First-principles data

Formula  Space group  Case  Method  Result  measured
PbAs2O6  P-31m  Sn_As defect, 1 in 6  r2SCAN  lattice constant a 5.009 Å; lattice constant c 5.285 Å; mean distance from the doped site to its 6 nearest neighbours 2.058 Å; change in volume per atom 0.186 %  -
NbSiC2  P63mc  Al_Si defect, 1 in 8  PBEsol  lattice constant a 3.229 Å; lattice constant c 10.86 Å; mean distance from the doped site to its 4 nearest neighbours 2.028 Å; change in volume per atom 0.833 %  -
Al2Cu  C2/m  -  PBE  lattice constant a 13.89 Å; lattice constant b 2.808 Å; lattice constant c 4.740 Å  -
Mo4S4SeTe3  P3m1  -  PBE+D3(BJ)  lattice constant a 3.293 Å; lattice constant c 25.55 Å  -
cubic SrSi2  -  -  PBEsol  lattice constant a 6.486 Å; density 3.501 g/cm³; mean distance to the nearest neighbour 2.659 Å; shortest distance between two atoms 2.376 Å  a = 6.534 Å (polycrystal, powder X-ray diffraction), density 3.45 g/cm³ (cubic, about 1.5 wt% Ca impurity, X-ray density)
alpha-TiCl3  R-3  Cd_Ti defect, 12.5% Cd  PBE+D3(BJ)  lattice constant a 6.051 Å; lattice constant c 17.64 Å; mean distance from the doped site to its 6 nearest neighbours 2.610 Å; change in volume per atom 3.396 %  -
BiSbTe3  -  Pb substituting for Sb in a sheet, 1 in 4  PBEsol  lattice constant a 4.296 Å; lattice constant b 7.439 Å; height between the outermost atoms 7.544 Å; mean distance from the doped site to its 6 nearest neighbours 3.167 Å; change in area per atom 0.187 %  -
Cd4Te3Se  P-43m  -  PBE  lattice constant a 6.493 Å  -
Mg3ZnO4  Pm-3m  N substituting for O (next to 4 Mg and 2 Zn), 12.5% N  PBE  lattice constant a 4.281 Å; mean distance from the doped site to its 6 nearest neighbours 2.124 Å; change in volume per atom 0.584 %  -
MgCdZnO3  P3m1  -  PBEsol  lattice constant a 3.099 Å; lattice constant c 7.704 Å  -
SnSi5C6  Cm  -  r2SCAN  lattice constant a 16.45 Å; lattice constant b 3.159 Å; lattice constant c 5.485 Å; density 4.091 g/cm³; mean distance to the nearest neighbour 1.895 Å; β of the conventional cell 109.4 °  -
Ti2SiGe  -  thin (100)-oriented layer, about 7 Å thick (on the ordered crystal's own axes)  PBEsol  lattice constant a 5.025 Å; lattice constant b 6.542 Å; mean distance to the nearest neighbour 2.477 Å; height between the outermost atoms 5.814 Å  -
MgAl2O4  R3m  -  PBEsol  lattice constant a 5.704 Å; lattice constant c 14.09 Å  -
InGa7As8  P1  Si_As defect (site 5 of 8), 1 in 16  PBEsol  lattice constant a 4.007 Å; lattice constant b 7.750 Å; lattice constant c 12.59 Å; mean distance from the doped site to its 4 nearest neighbours 2.417 Å; change in volume per atom -0.314 %  -
In  I4/mmm  Cd_In defect, 1 in 27  LDA  lattice constant a 3.350 Å; lattice constant c 4.355 Å; mean distance from the doped site to its 12 nearest neighbours 3.235 Å; change in volume per atom -0.568 %  -
InAlPAs  R3m  Ge_P defect, under +3% of biaxial strain in the (0001) plane (on the ordered crystal's own axes), 1 in 7  PBEsol  lattice constant a 4.195 Å; lattice constant c 19.82 Å; mean distance from the doped site to its 4 nearest neighbours 2.556 Å; change in volume per atom 0.433 %  -
ZrTiN  Pmn21  -  LDA  lattice constant a 3.121 Å; lattice constant b 5.121 Å; lattice constant c 5.097 Å; density 6.241 g/cm³; mean distance to the nearest neighbour 2.114 Å; shortest distance between two atoms 2.062 Å  -
NaLaCd4P4  P2/m  -  PBEsol  lattice constant a 7.017 Å; lattice constant b 4.289 Å; lattice constant c 7.411 Å; density 5.476 g/cm³; mean distance to the nearest neighbour 2.668 Å; β of the conventional cell 90.54 °  -
PtNi3Si4  R3  Al_Si defect (next to 6 Ni, 1 Pt and 6 Si), 25% Al  PBE  lattice constant a 6.502 Å; lattice constant c 8.174 Å; mean distance from the doped site to its 13 nearest neighbours 2.665 Å; change in volume per atom 0.359 %  -
B2AlAsSb2  P3m1  P_As defect, 1 in 4  PBEsol  lattice constant a 3.773 Å; lattice constant c 9.408 Å; mean distance from the doped site to its nearest neighbour 1.978 Å; change in volume per atom -1.028 %  -
MoSSe  P-3m1  Te substituting for S, 1 in 8  PBE+D3(BJ)  lattice constant a 3.228 Å; lattice constant c 12.60 Å; mean distance from the doped site to its 3 nearest neighbours 2.690 Å; change in volume per atom 2.730 %  -
Cu2InAlO4  R-3m  -  PBE  lattice constant a 3.111 Å; lattice constant c 35.01 Å  -
Ag3Sn  -  thin (100)-oriented layer, about 7 Å thick  PBEsol  lattice constant a 5.146 Å; lattice constant b 5.918 Å; mean distance to the nearest neighbour 2.912 Å; height between the outermost atoms 4.998 Å  -
cuprostibite (Cu2Sb)  -  Ag_Cu defect (12-fold site), under -1.5% of biaxial strain in the (001) plane, 1 in 16  PBE  lattice constant a 3.972 Å; lattice constant c 6.329 Å; mean distance from the doped site to its 12 nearest neighbours 2.783 Å; change in volume per atom 1.468 %  -